DFT results

LiNa2PSe4 (I-4, No. 82) | HSE06 | calculated direct band gap: 2.30 eV | calculated SOC-corrected band gap: 2.24 eV
Na5PaO5 (C2/m) | HSE06 | calculated direct band gap: 4.07 eV | calculated SOC-corrected band gap: 3.74 eV | calculated direct band gap with SOC: 3.78 eV
ZnCs6Cl8 (R-3, No. 148) | HSE06 | calculated direct band gap: 5.84 eV | calculated SOC-corrected band gap: 5.73 eV
CdS2H2 (P-1, No. 2) | r²SCAN+rVV10 | calculated direct band gap: 2.78 eV
Mg4B6O13 (I-43m) | HSE06 | calculated direct band gap: 6.96 eV | calculated SOC-corrected band gap: 6.74 eV
CsSb2F11 (P21/c) | HSE06 | calculated direct band gap: 7.19 eV | calculated SOC-corrected band gap: 7.19 eV | calculated direct band gap with SOC: 7.19 eV
Ca2CoB2O6 (C2/m, No. 12) | HSE06 | calculated direct band gap: 4.79 eV
rhabdophane-type YPO4 | r2SCAN | calculated direct band gap: 6.19 eV; vs experimental value: YPO4 (I41/amd): optical gap 8.55 eV (powder, 7 K, exciton peak in VUV luminescence excitation spectrum)